Computed values

the monoclinic ordered In<sub>0.2</sub>Al<sub>0.8</sub>P<sub>0.2</sub>As<sub>0.8</sub>(0 1 0) surface (Cm, #8) (8.1 Å thick film) was studied in hybrid DFT (HSE06), where its calculated smallest direct gap equals 2.130 eV.
Within DFT (r2SCAN), the tetragonal ordered Sr<sub>0.5</sub>Ca<sub>0.5</sub>O(1 1 0) surface (P4/mmm, #123) (12.4 Å thick film) is found to have a calculated smallest direct gap of 3.009 eV.
The (110) surface of TiSnS4 (Imma) (10.0 Å film) was studied in hybrid DFT (HSE06), where its calculated smallest direct gap equals 1.733 eV.
Within HSEsol, triclinic Mo<sub>2</sub>RuTe<sub>4</sub> (P-1, #2) is found to have a calculated smallest direct gap of 0.517 eV and a hole mass (harmonic mean over directions) of 0.344 m_e.
the rhombohedral ordered Hg<sub>0.2</sub>Zn<sub>0.8</sub>S<sub>0.6</sub>Te<sub>0.4</sub>(11-20) surface (R3m, #160) (8.1 Å thick film) was studied in PBEsol+D3(BJ), where its calculated smallest direct gap equals 1.750 eV.
Within DFT-LDA, the tetragonal MgZn<sub>2</sub>SSe<sub>2</sub>(1 0 0) surface (I-4m2, #119) (6.0 Å thick film) is found to have a calculated smallest direct gap of 1.994 eV.
Within HSEsol, monoclinic Bi<sub>3</sub>InS<sub>6</sub> (P2<sub>1</sub>/m, #11) is found to have a calculated smallest direct gap of 1.311 eV.
the tetragonal NaAg<sub>2</sub>AsO<sub>4</sub>(1 0 0) surface (I-42m, #121) (7.4 Å thick film) was studied in hybrid DFT (HSE06), where its calculated smallest direct gap equals 2.249 eV.
the orthorhombic ordered Cd<sub>0.2</sub>Zn<sub>0.8</sub>S(1 0 0) surface (Imm2, #44) (7.7 Å thick film) was studied in r²SCAN+D3(BJ), where its calculated smallest direct gap equals 2.758 eV. Measurements on Cd0.2Zn0.8S (alloy, F-43m) find a band gap of 3.25 eV (film, 190 nm, optical absorption).
the monoclinic Na<sub>2</sub>ThAg<sub>2</sub>Se<sub>4</sub>(0 0 1) surface (C2/m, #12) (13.9 Å thick film) was studied in HISS, where its calculated smallest direct gap equals 2.419 eV.
MgGa2Te4 (R-3m) was studied in r²SCAN+rVV10, where its calculated smallest direct gap equals 0.288 eV.
the monoclinic BaPbHgO<sub>2</sub>Br<sub>2</sub>(0 1 0) surface (Cm, #8) (8.2 Å thick film) was studied in HISS+SOC, where its calculated smallest direct gap equals 4.141 eV.
The (11-20) surface of Y3ScC2Se2 (P3m1) (3.7 Å film) was studied in hybrid DFT (HSE06), where its calculated smallest direct gap equals 1.884 eV.
A (100)-oriented film of InP (indium phosphide) (around 14 angstroms thick, outermost phosphorus swapped out for nitrogen) was studied in hybrid DFT (HSE06), where its calculated smallest direct gap equals 0.798 eV.
Within HISS, the monoclinic LaTeO<sub>4</sub>F(0 1 0) surface (C2/m, #12) (7.6 Å thick film) is found to have a calculated smallest direct gap of 6.109 eV.
Within DFT (r2SCAN), the monoclinic BiAs<sub>3</sub>Se<sub>6</sub>(0 1 0) surface (P2<sub>1</sub>/m, #11) (3.8 Å thick film) is found to have a calculated smallest direct gap of 1.732 eV.
orthorhombic Cu<sub>2</sub>SnS<sub>3</sub> (dicopper tin trisulfide) (Fdd2, #43) was studied in hybrid DFT (HSE06), where its calculated smallest direct gap equals 0.526 eV.
Within hybrid DFT (HSE06), the monoclinic Cs<sub>2</sub>PbSn<sub>2</sub>Te<sub>4</sub>(0 1 0) surface (C2/m, #12) (4.4 Å thick film) is found to have a calculated smallest direct gap of 1.383 eV.
Within hybrid DFT (HSE06), the tetragonal CsAgCdTe<sub>2</sub>(1 0 0) surface (I-4m2, #119) (6.8 Å thick film) is found to have a calculated smallest direct gap of 1.452 eV.
Within DFT (r2SCAN), the orthorhombic Cs<sub>2</sub>HgClBr<sub>3</sub>(1 0 0) surface (Immm, #71) (5.4 Å thick film) is found to have a calculated smallest direct gap of 2.772 eV.
Within N12-SX, a (010)-oriented film of PbS<sub>2</sub> (lead(IV) sulfide) (around 10 angstroms thick, outermost lead swapped out for tin) is found to have a calculated smallest direct gap of 1.141 eV.
tetragonal CdF<sub>2</sub> (cadmium fluoride) (P4<sub>2</sub>/mnm, #136) was studied in HSEsol+SOC, where its calculated smallest direct gap equals 4.818 eV. Experimentally, CdF2 (Fm-3m) has a smallest direct gap of 8.7 eV.
The (001) surface of BiInS3 (Pnma) (13.0 Å film) was studied in hybrid DFT (HSE06), where its calculated smallest direct gap equals 2.710 eV. In experiments on BiInS3 (Pnma), the band gap is 1.3 eV (film, 500 nm, optical absorption).
Within hybrid DFT (HSE06), orthorhombic K<sub>2</sub>Ag<sub>2</sub>GeS<sub>4</sub> (Fddd, #70) is found to have a calculated smallest direct gap of 2.828 eV.
the rhombohedral ordered MgSe<sub>0.5</sub>Te<sub>0.5</sub>(11-20) surface (R-3m, #166) (10.0 Å thick film) was studied in sX-LDA, where its calculated smallest direct gap equals 0.654 eV.
perovskite YGaO3 (Pnma) was studied in r²SCAN+D3(BJ), where its calculated smallest direct gap equals 4.910 eV.
monoclinic Al<sub>2</sub>Si<sub>2</sub>O<sub>7</sub> (P2<sub>1</sub>/c, #14) was studied in N12-SX, where its calculated smallest direct gap equals 7.624 eV.
Within N12-SX, Ag$_{2}$BeSe$_{4}$Sn (I$\bar{4}$, No. 82) is found to have a calculated smallest direct gap of 1.366 eV.
Within HSE06@PBE, the (11-20) surface of Li2HCl (R-3m) (5.0 Å film) is found to have a calculated smallest direct gap of 4.428 eV.
Within SOGGA, the trigonal ScAgTe<sub>2</sub>(11-20) surface (P-3m1, #164) (10.4 Å thick film) is found to have a calculated smallest direct gap of 0.715 eV.
Within hybrid DFT (HSE06), the triclinic InSb<sub>2</sub>Se(0 1 0) surface (P-1, #2) (7.0 Å thick film) is found to have a calculated smallest direct gap of 1.554 eV.
Within HSE06+D3, a two-dimensional structure of orthorhombic ordered ScOCl<sub>0.5</sub>Br<sub>0.5</sub> (Pmm2, #25) (1 monolayer) is found to have a calculated smallest direct gap of 5.014 eV and a hole mass (harmonic mean over directions) of 1.053 m_e.